At the hybrid DFT (HSE06) level, AuO2Sr in C2/m (uniaxial strain ∥ [010]: -1.5%) shows an effective mass of electrons of 0.53 m₀.
At the GW (G0W0@r2SCAN) level, AgCs3K2Sb2 in R-3m (-3.6% biaxial strain parallel to (10-10), zero out-of-plane strain) shows a calculated minimum direct band gap of 2.440 eV.
At the TM level, AlNb2O8V in Cm (magnetic moments reversed on every other (001) plane) (remark: doubtful: it includes the strain energy of another functional's geometry) shows a ΔE with respect to the FM-initialized state of 1.28 meV per V atom.
At the DFT (r2SCAN) level, Co2Ni4PdPt in Pmmm shows an electronic DOS in a window of about ±0.2 eV centered on the Fermi energy of 1.050 states/eV per atom, a spin polarization near E_F of -73.94 % and a largest single-site spin moment (m_max) of 2.063 μB.
At the DFT (r2SCAN) level, Ag2Cs2HfS4 in C222 (same cell size and shape as Cs2Na2HfS4) shows a calculated minimum direct band gap of 2.674 eV.
At the LAK level, ordered CdS0.4Se0.2Te0.4 in I4mm (at a pressure of 2 GPa) shows an electronic DOS in a window of about ±0.2 eV centered on the Fermi energy of 0.098 states/eV per atom.
At the hybrid DFT (HSE06) level, Cl3Na in R-3m (uniaxial strain ∥ [1-100]: -1%) shows a calculated minimum direct band gap of 3.935 eV.
At the DFT (r2SCAN) level, Zr4CrN5 in R-3m shows a magnetic moment per atom of 0.21 Bohr magnetons per atom.
At the MACE-MPA-0 (machine-learned potential) level, Ag3Al2Cu3Ni2 in Pm shows a mean atomic volume of 14.3 Å³ per atom.
At the DFT (PBEsol) level, IrCo4 in C2/m (-0.8% uniaxial strain along [100]) shows a magnetic moment per atom of 1.18 Bohr magnetons per atom.
According to DFT (PBEsol), CrF2O in P4/mmm (remark: not the ground state) has an incompressibility of 147 GPa.
According to hybrid DFT (HSE06), AlCoLiNb in F-43m (uniaxial strain ∥ [110]: -1.6%) has a calculated minimum direct band gap of 1.465 eV, a median optical transition energy of 2.879 eV, a strain energy per atom of 2.915 meV per atom and a uniaxial stress (tension positive) of -4.427 GPa.
At the DFT (r2SCAN) level, Fe3Cu2 in R-3m (remark: not the ground state; doubtful) shows a formation energy from the elements of 0.11 eV atom⁻¹.
According to DFT (PBEsol), γ-N3Nb4 in I4/mmm has a mean atomic volume of 11.6 Å³ per atom.
At the hybrid DFT (HSE06) level, monoclinic Ba2BiO6Ta (ε_biax = -1.5% in the (010) plane) shows a mean atomic volume of 15.4 Å³ per atom.
According to HSE06+D3, C16H10ZnN4O2 in P-1 (at 6 GPa) has a longest center-to-vertex distance in the O coordination polyhedron of 1.291 angstrom and a volume change of -18.58 %.
At the DFT (r2SCAN) level, high quartz (O2Si) (uniaxial strain ∥ [0001]: +0.8%) shows a unit cell dimension a of 5.045 angstrom, a c-axis lattice parameter of 5.589 angstrom, a mass per unit volume of 2.429 g/cc, a nearest-neighbor distance averaged over all atoms of 1.609 angstrom, a shortest O–X distance (X in the first shell) of 1.609 angstrom and a longest center-to-vertex distance in the O coordination polyhedron of 1.609 angstrom. When unstrained O2Si (high quartz (hexagonal, called α in source), P6222) is measured, the density is 2.533 g/cm³ (high-temperature form). When unstrained O2Si (high quartz, P6222) is measured, a = 4.999, c = 5.457 Å (high-temperature form).
According to mBEEF, SbTe2Tl in R-3m (at a pressure of 1.5 GPa) has a mean atomic volume of 32.1 Å³ per atom. In experiments on SbTe2Tl (R-3m) at ambient pressure, the volume is 32.93 Å³/atom (diffraction).
At the HISS level, CoNi2Pt3Si3 in Imm2 (uniaxial strain ∥ [001]: +0.5%) shows an electronic DOS in a window of about ±0.2 eV centered on the Fermi energy of 0.361 states/eV per atom.
At the GW (G0W0@r2SCAN) level, ClGaH4Na2O4 in P4/nmm shows a calculated bandgap of 7.33 eV.
At the WC level, TiTaW4 in F-43m shows a calculated bandgap of 0.00 eV.
According to DFT (PBEsol), Ag2CdGeS4 in I-42m has a formation energy from the elements of -0.35 eV atom⁻¹.
At the DFT (PBEsol) level, Ca2MoO5 in C2 (ε_biax = -0.75% in the (001) plane) shows a strain energy per atom of 0.838 meV per atom and a mean in-plane stress (negative in compression) of -0.915 GPa.
According to PET-MAD-S 1.6 (machine-learned potential), BeCdHg3Se5 in Imm2 has a mean atomic volume of 26.6 Å³ per atom.
According to PBEsol+DMFT, CoMoNi2 in P4/mmm has a largest local d moment surviving at long times in the paramagnet of 0.337 μB, a highest instantaneous on-site magnetic moment of the d electrons of 1.796 μB and a quasiparticle mass enhancement factor m*/m_b of 1.369.
According to vdW-DF2, BiGaIr2Nb2 in I-42d (same cell size and shape as Nb2Co2GaBi) (remark: doubtful) has an effective mass of electrons of 0.23 m₀.
According to AK13, F4Ge in I-43m (at a pressure of 3 GPa) has a photon energy at which the absorption coefficient reaches 10 μm⁻¹ of 7.770 eV, a reflectance at 589 nm of 2.361 %, an index of refraction at 589 nm of 1.363, an absorption index k at 589 nm of 0.000, an index of refraction at 193 nm of 1.465 and an absorption index k at 193 nm of 0.000.
At the DFT (r2SCAN) level, Ag2BaS3SeSi in P2_1 shows a hole effective mass m_h* harmonically averaged over directions of 0.515 m₀ and an energy difference ΔE with respect to the Cm ordered configuration of 0.052 meV per atom.
At the hybrid DFT (HSE06) level, IrTeBr in P3m1 (remark: doubtful) shows a hole effective mass m_h* harmonically averaged over directions of 0.860 m₀.
At the MS-B86bl level, AlCuF6Rb in P312 shows a magnetic moment per atom of 0.11 Bohr magnetons per atom.
At the DFT (r2SCAN) level, CsUF6 in R-3 shows a mean atomic volume of 18.9 Å³ per atom. As measured, it has a volume of 19.58 Å³/atom (diffraction).
According to DFT (r2SCAN), AsO16P3Sc2V2 in Cm (FM spin arrangement) has a largest single-site spin moment (m_max) of 1.865 μB.